Simulation summary

Formula & Symmetry & Case & observed & Functional & Remark & Result \\
\hline
Ba3ZrTi2O9 & Amm2, orthorhombic & 3 GPa & - & GW (G₀W₀@r²SCAN) & - & calculated bandgap energy 3.59 eV \\
PbBPO5 & P3121 & +2.4% biaxial strain in the (10-10) plane & - & mBEEF & - & median energy of optical transitions 10.28 eV \\
GeNH6F & R3m & - & - & HSE06+D3 & - & calculated bandgap energy 6.48 eV \\
ZrNbW & Imma, orthorhombic & - & - & PET-OMAD-S (machine-learned potential) & - & lowest optical-branch frequency at the BZ center (negative for an imaginary mode) 113.0 cm⁻¹ \\
LuNiSi & I41md & on the lattice of CeNiSi & - & r²SCAN & - & C33 156.8 GPa; C44 44.03 GPa; Poisson's ratio (Hill) 0.269; polycrystalline longitudinal sound velocity 4.290 km s⁻¹; isotropic aggregate V_S 2.412 km s⁻¹; Debye temperature derived from elastic moduli 301.1 K \\
SnGeAs2 & I-42d, tetragonal & - & - & GGA-PBEsol & - & calculated density 5.945 g/cm^3; average nearest-neighbor distance 2.559 Å; a-axis lattice constant 6.924 Å; c-axis lattice parameter 7.951 Å; avg. NN distance at the Sn site (4 neighbors) 2.834 Å \\
CoNiSn & P-62m & - & CoNiSn (P63/mmc): volume = 12.76 Å³/atom (diffraction) & r²SCAN+rVV10 & - & cell volume per atom 13.6 Å3/atom \\
CoPt7Ge4 & Pm & +2% biaxial strain in the (001) plane & - & GGA-PBEsol & - & electronic density of states near the Fermi level (within about 0.4 eV) 0.398 states/eV per atom; energy relative to the unstrained structure 6.661 meV per atom; average of the two in-plane principal stresses (tension taken as positive) 3.657 GPa \\
Ni2AgCu5 & C2/m & +2% biaxial strain in the (010) plane & - & GGA-PBEsol & doubtful & energy relative to the unstrained structure 8.020 meV per atom \\
Cs2Rb2TeSe & C2/c, monoclinic & Imm2 ordered phase & - & MACE-MPA-0+D3(BJ) (machine-learned potential) & - & cell volume per atom 49.1 Å3/atom \\
LiTaO3 (lithium tantalate) & Cmmm, orthorhombic & - & - & GLLB-SC & - & hole effective mass (harmonic mean over directions) 2.470 m0 \\
TaNi7 & Fm-3m & - & - & OFR2 & - & net magnetization 0.23 μB per atom \\
K2PbMnV2O8 & P-3m1, trigonal & in the unit cell of K2BaMnV2O8 & - & PBEsol+DMFT & - & largest paramagnetic-state d-shell local moment at long times 4.816 μB; largest instantaneous d-shell magnetic moment 4.835 μB \\
ScGaF6 & R-3, rhombohedral & - & - & evGW@r²SCAN & - & calculated bandgap energy 13.03 eV \\
Si4CN3 & Cmmm, orthorhombic & - & - & PET-MAD-S 1.6 (machine-learned potential) & - & formation energy per atom 0.31 eV per atom \\
MoCoSi & P4/nmm & - & - & r²SCAN-L & - & calculated bandgap energy 0.00 eV \\